Nb3Mo2CN4 (space group Amm2, No. 38), (001) in-plane biaxial strain of -1.5%
functional: PBE
density of states N(E) averaged over approximately EF ± 0.2 eV: 0.211 states/eV per atom
energy relative to the unstrained structure: 12.01 meV atom⁻¹
mean in-plane stress (negative in compression): -12.08 GPa

AlN (space group P-6m2)
functional: B3PW91
calculated minimum vertical band gap: 3.278 eV
experimental value: AlN (F-43m): smallest direct gap = 5.93 eV (film, spectroscopic ellipsometry)

Ni (space group Fm-3m)
functional: AM05
density of states N(E) averaged over approximately EF ± 0.2 eV: 1.710 states/eV per atom
average Fermi velocity: 2.781 10⁵ m/s
spin polarization P close to the Fermi level: -80.32 %
Hill shear modulus: 109.6 GPa
VRH Young's modulus: 283.4 GPa
stiffness matrix element C11: 317.1 GPa
experimental value: shear modulus = 80 GPa, Young's modulus = 207 GPa, C11 = 250.8 GPa (single crystal, 298 K)

cadmium metastannate (CdSnO3) (space group R32, No. 155), (11-20) in-plane biaxial strain of +3%
functional: PBE
volume: 13.9 Å^3/atom

ε-zirconium(II) hydride
functional: PBEsol
calculated electronic band gap: 0.00 eV

MgCdTe2 (space group P3m1), -0.75% biaxial strain in the (0001) plane
functional: HSE06@PBE
calculated electronic band gap: 2.13 eV

BaLaCuBO5 (space group P4bm), +4.5% shear strain between [001] and [100]
functional: r2SCAN
calculated electronic band gap: 0.00 eV

Mg3ZnS3Se (space group Pmm2, No. 25), (001) in-plane biaxial strain of -2%
functional: GLLB-SC
remark: doubtful
hole conductivity effective mass (directional harmonic mean): 0.938 m₀

2H graphite (carbon), (0001) in-plane biaxial strain of +0.5%
functional: GFN1-xTB (tight binding)
energy relative to the unstrained structure: 1.974 meV atom⁻¹
mean in-plane stress (negative in compression): 7.310 GPa

Sr2TiSnO6 (space group Pmm2, No. 25)
functional: PBEsol
volume: 12.6 Å^3/atom

SrV2C2 (space group P4mm, No. 99), spin-polarized, FM
functional: r2SCAN
magnetic moment: 0.32 Bohr magnetons per atom

defect chalcopyrite CdGa2Te4 (space group I-4)
functional: PBE
calculated electronic band gap: 1.05 eV

AuCd (space group Pm-3m, No. 221), using the AuZn cell parameters
functional: PET-OMat-S (machine-learned potential)
incompressibility: 237 GPa

B2 CuZn
functional: vdW-DF
volume: 13.8 Å^3/atom
experimental value: volume = 12.77 Å³/atom (diffraction)

CsCl-type ruthenium monosilicide (space group Pm-3m, No. 221), ε_[110] = -1%, uniaxial
functional: PET-MAD-S 1.6 (machine-learned potential)
remark: without LO-TO splitting
highest Γ-point phonon frequency: 265 cm^-1

MoSeTe (space group P6_3mc, No. 186)
functional: rev-vdW-DF2
E_form: -0.45 eV per atom

TiSeTe (space group P3m1, No. 156)
functional: LDA
incompressibility: 48 GPa

WMoN2 (space group P3m1, No. 156), (0001) in-plane biaxial strain of -0.75%
functional: PBE
volume: 10.1 Å^3/atom

Ta3Nb3Sn2 (space group Pmm2, No. 25)
functional: PW91
density of states N(E) averaged over approximately EF ± 0.2 eV: 1.171 states/eV per atom

Ca6MgTl (space group R-3m), -1.5% biaxial strain in the (0001) plane
functional: PBEsol
density of states N(E) averaged over approximately EF ± 0.2 eV: 0.840 states/eV per atom
energy relative to the unstrained structure: 3.042 meV atom⁻¹
mean in-plane stress (negative in compression): -0.887 GPa

CaF2-type nickel disilicide, ε_[001] = +2.4%, uniaxial
functional: RPBE
calculated electronic band gap: 0.00 eV

Cu4ScGa3O8 (space group P-3m1, No. 164)
functional: MACE-MPA-0 (machine-learned potential)
wavenumber of the lowest-lying optical phonon at the Brillouin zone centre (negative if imaginary): 27.66 cm^-1

CdZnSe2 (space group R3m)
functional: r2SCAN+D3(BJ)-ATM
Hill shear modulus: 20.45 GPa
VRH Young's modulus: 54.95 GPa
energy per atom referenced to the P-4m2 structure: 12.89 meV atom⁻¹

barium metatitanate (BaTiO3) (space group P6_3/mmc, No. 194)
functional: PET-OMat-S (machine-learned potential)
volume: 15.2 Å^3/atom
experimental value: BaTiO3 (R3m): volume = 12.84 Å³/atom (diffraction)